Simulation summary

With HSE06 hybrid DFT, we obtain for a 2D form of NiClI (R3m, no. 160) (1-layer) a net moment of 0.67 μB/atom.

Calculations on a neutral O interstitial in B3NP2 (Imm2) (30-atom cell, from the pure elements) with MACE-MPA-0 (machine-learned potential) yield a defect formation energy of -0.33 eV.

With DFT (PBE), we obtain for TaAs (I4_1md, no. 109) a shear modulus (Hill average) of 99.59 GPa, a Young's modulus (Hill average) of 251.3 GPa, an elastic constant C11 of 299.6 GPa, an elastic constant C12 of 143.4 GPa, an elastic constant C13 of 114.2 GPa and an elastic constant C33 of 252.5 GPa.

With PBE+D3(BJ), we obtain for a sheet of 3R-MoS2 (R3m) (1 layer) an ionization energy of 5.92 eV. In experiments on MoS2 (2H monolayer, P63/mmc), the ionisation energy is 6.02 eV (monolayer, UPS).

Calculations on W2Mo5 (R-3m, no. 166) with DFT (PBEsol) yield a lattice constant a of 4.430 Å, a lattice constant c of 19.02 Å, a density of 13.06 g/cm³, a mean distance to the nearest neighbour of 2.713 Å and a shortest distance between two atoms of 2.712 Å.

Calculations on a neutral vacant B site in AlBN2 (P3m1, no. 156) (biaxial ε_∥ = -1% on (0001), 36 atoms/cell) with r2SCAN meta-GGA yield a theoretical gap between filled and empty levels of 0.083 eV.

With HSE06@PBE, we obtain for the (001) surface of α-PbO2-type SnO2 (Pbcn) (10.5 Å film) an electron affinity of 6.43 eV. Experimentally, SnO2 (P42/mnm) has an electron affinity of 4.8 eV.

Calculations on a substitutional Ba impurity in body-centered cubic Rb (1 out of 32) with DFT (PBE) yield a lattice constant a of 5.645 Å, a mean distance from the doped site to its 8 nearest neighbours of 4.872 Å and a change in volume per atom of -0.984 %.